DFT results

We ran optPBE-vdW on Cr2Pt (Fd-3m) and found that its average volume per atom is 12.9 A^3/atom.
When Sn3NO4F3 (R3) (at 5 GPa) is calculated with HISS, the average volume per atom is 14.8 A^3/atom.
We ran DFT (PBEsol) on BaPtZn3 (I4mm) and found that its average volume per atom is 20.6 A^3/atom.
We ran r2SCAN+D3(BJ) on Sn4TiS4Se6 (P3m1) and found that its average volume per atom is 24.2 A^3/atom.
We ran TM on Hf4PtPd (P4/mmm) (uniaxially strained by -1.2% along [001]) and found that its average volume per atom is 18.8 A^3/atom.
We ran r2SCAN meta-GGA on SrAgAuGe2 (I-4m2) and found that its average volume per atom is 21.4 A^3/atom.
We ran r2SCAN+D4 on Rb2TeSOF4 (Cm) and found that its average volume per atom is 19.8 A^3/atom.
When CuGaSTe (I2_12_12_1) is calculated with HSE06 hybrid DFT, the average volume per atom is 23.0 A^3/atom.
We ran HSE06 hybrid DFT on Cu2HgO3 (R-3m) and found that its average volume per atom is 11.7 A^3/atom.
We ran HSE06 hybrid DFT on Pd3CuNi2In6 (R-3) and found that its average volume per atom is 19.2 A^3/atom.
We ran r2SCAN+D3(BJ)-ATM on V4InAlC2 (P-6m2) and found that its average volume per atom is 12.4 A^3/atom.
When Cd2Hg3SSeTe3 (Cm) is calculated with r2SCAN meta-GGA, the average volume per atom is 32.0 A^3/atom.
We ran DFT (PBEsol) on Ca6HfSe7S (I4mm) and found that its average volume per atom is 25.9 A^3/atom.
When CaMg3Se4 (Cm) (-2.4% uniaxial strain along [010]) is calculated with r2SCAN+D3(BJ), the average volume per atom is 27.7 A^3/atom.
We ran Stillinger-Weber (force field) on CdHg3Te4 (I-42m) (at 1 GPa) and found that its average volume per atom is 33.0 A^3/atom.
Experimentally, ZrB2 (P6/mmm) has a volume of 10.18 Å³/atom (diffraction). When AlB2-type ZrB2 is calculated with HISS, the average volume per atom is 10.1 A^3/atom.
When AgCd2GaSe4 (I-42m) is calculated with r2SCAN meta-GGA, the average volume per atom is 26.8 A^3/atom.
When TiNiCoAl (F-43m) is calculated with r2SCAN meta-GGA (remark: doubtful: a missing or small moment may come from starting with too little spin, or none), the average volume per atom is 12.3 A^3/atom.
We ran DFT (PBEsol) on GaAlAsSb (Pmm2) (under biaxial strain of -1% in the (001) plane) and found that its average volume per atom is 25.5 A^3/atom.
We ran r2SCAN meta-GGA on ordered NiAl1.5In0.5 (Pn-3m) and found that its average volume per atom is 16.1 A^3/atom.
When AgYSSe (R3m) is calculated with DFT (PBEsol), the average volume per atom is 21.6 A^3/atom.
When PbGe5Si2 (Pmm2) is calculated with GFN1-xTB (tight binding), the average volume per atom is 25.6 A^3/atom.
We ran r2SCAN meta-GGA on MoN2 (P6_3/mmc) (at 5 GPa) and found that its average volume per atom is 9.3 A^3/atom.
As measured, unstrained ZnAl2O4 (Fd-3m) has a volume of 9.44 Å³/atom (diffraction). When ZnAl2O4 spinel (under biaxial strain of -2% in the (110) plane) is calculated with DFT (PBEsol), the average volume per atom is 9.2 A^3/atom.